Simulation summary

| Crystal | Symmetry | System | Method | Remark | Result | experiment |
|---|---|---|---|---|---|---|
| Pt3Ni5 | Cmmm | neutral vacant Pt site (next to 10 Ni and 2 Pt), cell size N_atoms = 32 | HSE12 | - | net spin moment of the cell 25.79 μB; largest spin moment on one atom 1.418 μB | - |
| NaPd3Si2 | Imm2 | neutral vacant Si site (site 2 of 2), 36-atom supercell, referenced to the pure elements | SevenNet-l3i5 (machine-learned potential) | - | formation energy 1.5 eV | - |
| WMo2CrN4 | P-6m2 | C substituting for N (next to 3 Mo and 3 W), 1 in 16 | HSE06 | doubtful: the cells may differ in a second way, such as a distortion that only some of them made, so their differences needn't come from the stated change | substitution energy 0.2 eV | - |
| (10-10) MgYAl surface | P-62m | 6.3 Å thick | HSE06 | - | density of states within about 0.2 eV of the Fermi level 0.720 states/eV per atom | - |
| Sc3Zn7Ga2 | C2/m | Ga-site Cd, 1 of 6 replaced | r2SCAN | - | density of states within about 0.4 eV of the Fermi level 0.572 states/eV per atom | - |
| (010) V5Ge surface | Cmmm | 6.1 Å thick | optB88-vdW | doubtful: it includes the strain energy of another functional's geometry | surface energy 3.1 J/m² | - |
| BaCdOPo | P6_3mc | - | r2SCANh | - | calculated widest gap near the Fermi level 1.687 eV; calculated gap between filled and empty levels 1.687 eV | - |
| (100) InMnF3 surface | Ama2 | 8.1 Å thick | r2SCAN | not the ground state | electron affinity 2.8 eV | - |
| Ta2W2S7Te | P3m1 | neutral S vacancy (site 5 of 7), 36-atom cell | r2SCAN+D3(BJ)+SOC | - | density of states within about 0.4 eV of the Fermi level 0.288 states/eV per atom | - |
| (010) Cd4HgSeTe4 surface | Cm | 6.8 Å thick | HSE06 | - | calculated band gap 2.0 eV | - |
| L12 VPd3 | - | - | PET-OMat-S (machine-learned potential) | - | lowest optical phonon at the zone centre (negative if imaginary) 133.1 cm⁻¹ | - |
| VCu2 | P6/mmm | - | optB86b-vdW | doubtful: it includes the strain energy of another functional's geometry | formation energy 0.1 eV per atom | - |
| Cd6Zn3HgSe2Te8 | Pm | - | Stillinger-Weber (force field) | - | shear modulus (Hill average) 21.23 GPa; Young's modulus (Hill average) 55.53 GPa; highest zone-centre vibration of the computed cell 267.0 cm⁻¹; energy of mixing from Cd3Hg2SeTe4 and Cd3Zn2SeTe4 in the R3m structure 0.647 meV/atom; Poisson's ratio (Hill average) 0.308; longitudinal speed of sound in a polycrystal 3.555 km/s | - |
| (010) SrWO4 surface | Cmc2_1 | 14.5 Å thick | PBEsol | - | surface energy 0.3 J/m² | - |
| LiInW2O8 | C2/c | - | HSE06 | - | lattice constant a 9.620 Å; lattice constant b 11.73 Å; lattice constant c 4.937 Å | a = 9.581, b = 11.591, c = 4.957 Å (293 K, powder X-ray diffraction, on the paper's own axes) |
| Hf3FeCo2 | P-3m1 | neutral Fe antisite on the Hf site (next to 7 Co and 1 Fe), 36-atom supercell, referenced to the pure elements | BEEF-vdW | doubtful: it includes the strain energy of another functional's geometry | formation energy 1.3 eV | - |
| PtPd3In4 | R3 | - | vdW-DF | - | density of states within about 0.4 eV of the Fermi level 0.293 states/eV per atom | - |
| full-Heusler HfNi2Sn | Fm-3m | Hf-site W, 1 of 8 replaced | HSE06 | doubtful: it includes the strain energy of another functional's geometry | substitution energy 2.9 eV | - |
| (100) NbAs2 surface | C2/m | 16.3 Å thick | PET-OMat-S (machine-learned potential) | - | surface energy 1.1 J/m² | - |
| (10-10) Hf2Zr3N4 surface | P-3m1 | 8.3 Å thick | r2SCAN+SOC | - | density of states within about 0.2 eV of the Fermi level 0.512 states/eV per atom | - |
| Ni3Ge | I4/mmm | - | PBEsol+DMFT | - | largest lasting moment of a d shell in the paramagnet 0.127 μB; largest instantaneous moment of a d shell 0.993 μB; mass enhancement of the quasiparticles 1.486 | - |
| InGaTe | P3m1 | (11-20) surface, 10.4 Å film | WC+SOC | - | work function 4.0 eV | - |
| double perovskite Ba2MgMoO6 | - | Mg-site Au, 1 of 4 replaced | r2SCAN | doubtful | net spin moment of the cell 0.999 μB; largest spin moment on one atom 0.524 μB | - |
| CsCrSe2 | R-3m | - | HSE06 | - | electron effective mass 0.39 electron masses | - |
| kesterite-type Cu2ZnSnSe4 | - | Se-site S, 1 of 20 replaced | HSE12 | - | calculated widest gap near the Fermi level 1.294 eV; calculated gap between filled and empty levels 1.294 eV | undoped Cu2ZnSnSe4 (kesterite, I-4): band gap 1.0 eV (approximate value) |
| BaSeS | Cc | - | PBEsol | doubtful | hole mass (harmonic mean over directions) 1.333 m_e | - |
| Ta2Co | I4/mcm | - | v2-sregTM | - | density of states within about 0.4 eV of the Fermi level 0.911 states/eV per atom | - |
| Hf2Nb3TiC6 | C2/m | - | PET-OMat-S (machine-learned potential) | - | formation energy -0.8 eV per atom | - |
| (100) ZrTaN3 surface | Pnma | 5.7 Å thick | HSE06 | - | calculated smallest direct gap 2.269 eV | - |
| ZnGeN2 | R3m | neutral vacant N site (next to 3 Ge and 1 Zn), 28-atom supercell, referenced to the pure elements | PBEsol+D3 | doubtful: it includes the strain energy of another functional's geometry | formation energy 3.0 eV | - |
| Ta2CoIrGe2 | Cmm2 | - | optPBE-vdW | doubtful: it includes the strain energy of another functional's geometry | energy of mixing from TaCoGe and TaIrGe in the P-43m structure 16.04 meV/atom | - |
| (010) RhNiCu2 surface | C2/m | 3.8 Å thick | BLYP | doubtful: it includes the strain energy of another functional's geometry | surface energy 1.6 J/m² | - |